Computed values

When ZrO2 [Pca21] is calculated with HSE06@PBE, the calculated lowest direct band-gap energy E_dir is 6.072 eV. In experiments on ZrO2 (monoclinic, P21/c), the smallest direct gap is 5.3 eV (electron energy loss spectroscopy).

When Ge₃Si₃N₈ [Pm] ((001) in-plane biaxial strain of -1.5%) is calculated with HSE06@PBE, the calculated lowest direct band-gap energy E_dir is 5.074 eV.

When SrPbSn₂O₆ [I-42m] is calculated with revPBE, the calculated lowest direct band-gap energy E_dir is 2.159 eV.

When Ga₃AlAs₄ [Pmm2] (uniaxially strained by +2% along [100]) is calculated with HSE06@PBE, the calculated lowest direct band-gap energy E_dir is 1.390 eV. As measured, Ga0.75Al0.25As (alloy, F-43m) has a band gap of 1.81 eV (film, 300 K, direct, reflectivity).

We ran DFT-PBEsol on Cd₂HfTiO₆ [R3] (lattice fixed to that of Cd₂HfZrO₆) and found that its calculated lowest direct band-gap energy E_dir is 2.168 eV.

When Y₂PbSnO₆ [R-3] is calculated with LAK, the calculated lowest direct band-gap energy E_dir is 3.747 eV.

When InGa₅S₆ [Cm] (lattice fixed to that of InGa₅Se₆) is calculated with HSE06@PBE, the calculated lowest direct band-gap energy E_dir is 1.606 eV.

We ran HSE06+D3(BJ)-ATM on zinc oxide (ZnO) [P6₃mc] and found that its calculated lowest direct band-gap energy E_dir is 2.344 eV. In the lab, ZnO (wurtzite, P63mc) shows a band gap of 3.2 eV.

When CdSnSi2O7 [C2] is calculated with GW (G0W0 from PBEsol), the calculated lowest direct band-gap energy E_dir is 4.874 eV.

We ran DFT-PBEsol on AlAs [P63mc] (on the lattice of AlP) and found that its calculated lowest direct band-gap energy E_dir is 2.068 eV. In experiments on unstrained AlAs (F-43m), the smallest direct gap is 3.1 eV (0 K, at zone centre).

When In₅GaP₃As₃ [Cm] is calculated with DFT-PBE, the calculated lowest direct band-gap energy E_dir is 0.231 eV.

We ran PBE0 on rutile (titanium dioxide) and found that its calculated lowest direct band-gap energy E_dir is 4.018 eV. As measured, it has a smallest direct gap of 3.2 eV (rutile).

When PbSrHfTiO6 [Pmm2] is calculated with GW (G0W0 from PBE), the calculated lowest direct band-gap energy E_dir is 4.518 eV.

When Al2AsSb [R3m] (+2.25% shear strain between [1-100] and [0001]) is calculated with HSE06@PBE, the calculated lowest direct band-gap energy E_dir is 0.950 eV.

We ran DFT-r2SCAN on In₈TeSSe₆ [Cm] ((100) in-plane biaxial strain of -0.8%) and found that its calculated lowest direct band-gap energy E_dir is 0.996 eV.

We ran HSE06@PBE on In₂GaAl₅N₈ [P3m1] (biaxially strained by +1.6% in the (0001) plane, cell otherwise fixed) and found that its calculated lowest direct band-gap energy E_dir is 2.017 eV.

We ran PBE+D3(BJ) on Mo₂S₃Se [P3m1] (uniaxially strained by -0.5% along [11-20]) and found that its calculated lowest direct band-gap energy E_dir is 1.353 eV.

We ran DFT (LDA) on ScAl₃N₄ [P-43m] (lattice fixed to that of GaAl₃N₄) and found that its calculated lowest direct band-gap energy E_dir is 3.815 eV.

We ran PBE+D3(BJ) on CdZn2S3 [I-4m2] (+2% biaxial strain in the (001) plane, other dimensions held) and found that its calculated lowest direct band-gap energy E_dir is 1.485 eV.

When silicon carbide (SiC) [P6₃mc] ((0001) in-plane biaxial strain of +1.6%) is calculated with DFT-PBEsol, the calculated lowest direct band-gap energy E_dir is 2.949 eV. Experiment gives unstrained SiC (3C, F-43m) a smallest direct gap of 6.0 eV (298 K).

We ran GW (G0W0 from PBE) on Ba2ZrTiO6 [P4mm] (+2% uniaxial strain along [100]) and found that its calculated lowest direct band-gap energy E_dir is 4.081 eV.

When NaCl-type cesium hydride is calculated with DFT (LDA), the calculated lowest direct band-gap energy E_dir is 1.752 eV. Experiment gives CsH (Fm-3m) a band gap of 4.4 eV (at zero pressure).

When Y₂LuScO₆ [P-6m2] is calculated with DFT (LDA), the calculated lowest direct band-gap energy E_dir is 3.204 eV.

We ran DFT-r2SCAN on Pb2SnTiO6 [P4/mmm] and found that its calculated lowest direct band-gap energy E_dir is 2.160 eV.

We ran RPBE on SnSi₃O₈ [C2] and found that its calculated lowest direct band-gap energy E_dir is 3.585 eV.

We ran DFT-HSE06 on Na3H6TaO7 [R3] (+0.8% biaxial strain in the (0001) plane) and found that its calculated lowest direct band-gap energy E_dir is 6.210 eV.

We ran HSE06@PBE on BaZnSe₂ [P3m1] and found that its calculated lowest direct band-gap energy E_dir is 1.741 eV.

We ran mBJ on MnPS3 [C2/m] (-4.5% uniaxial strain along [100]) and found that its calculated lowest direct band-gap energy E_dir is 1.857 eV. As measured, unstrained MnPS3 (layered MPS3 structure, C2/m) has a band gap of 2.94 eV (5 K, optical).

When InGaZnO4 [R3m] (-1.5% uniaxial strain along [1-100]) is calculated with AM05, the calculated lowest direct band-gap energy E_dir is 1.136 eV. When unstrained InGaZnO4 (R-3m) is measured, the band gap is 3.27 eV (powder, optical gap).

When InGaAl₄N₆ [Cm] (uniaxially strained by -1.5% along [100]) is calculated with DFT-PBE, the calculated lowest direct band-gap energy E_dir is 2.510 eV.

We ran rev-vdW-DF2 on zirconium nitride chloride (ZrNCl) [R-3m] ((0001) in-plane biaxial strain of -1.5%) and found that its calculated lowest direct band-gap energy E_dir is 2.256 eV. In experiments on unstrained ZrNCl (R-3m), the smallest direct gap is 3.4 eV (at an unstated temperature, by optical absorption).

We ran SCAN on MgMn2O4 [Fddd] and found that its calculated lowest direct band-gap energy E_dir is 1.727 eV.